[SevenNet-0 (machine-learned potential)] aluminum orthoarsenate (Cmmm): volume = 9 Å³/atom [observed: AlAsO4 (P3121): volume 13.66 Å³/atom (diffraction)]
[HSE] Ca4PBiBrCl (P2/m): volume = 30 Å³/atom
[HSE] Ca3PbF8 (Pm-3m): volume = 15 Å³/atom
[LDA] KTlO (R-3m): volume = 21 Å³/atom [observed: KTlO (C2/m): volume 23.41 Å³/atom (diffraction)]
[PET-MAD-S 1.6 (machine-learned potential)] YNbSi (P4/nmm): volume = 21 Å³/atom
[r²SCAN+D3(BJ)] BiSbSe2Te (P21/m), under 2 GPa: volume = 28 Å³/atom
[HSE] AuBiS2 (R-3m), biaxial ε∥ = +1.5%, (0001) plane: volume = 29 Å³/atom
[LDA] AlSiCN (P3m1), biaxial ε∥ = +3%, (11-20) plane: volume = 11 Å³/atom
[PET-MAD-S 1.6 (machine-learned potential)] InB3As2Sb2 (R3m): volume = 19 Å³/atom
[r²SCANh] ordered LiMg0.5Zn0.5H3 (R3): volume = 9 Å³/atom
[LDA] VGaF6 (R-3), biaxial ε∥ = +0.75%, (0001) plane (remark: doubtful: it relaxed to a cell whose proportions differ from the given one's by over 8%): volume = 11 Å³/atom
[optB86b-vdW] In2SSe2 (R-3m): volume = 25 Å³/atom
[r²SCAN] GaAl2As2Bi (I-4m2): volume = 26 Å³/atom
[GGA-PBEsol] NiWSe4 (P2/c): volume = 18 Å³/atom
[r²SCAN] MgNbCo2 (P4/mmm): volume = 15 Å³/atom
[GGA-PBEsol] Ba2MgCd3Ge4 (C222), +0.5% biaxial strain in the (001) plane: volume = 24 Å³/atom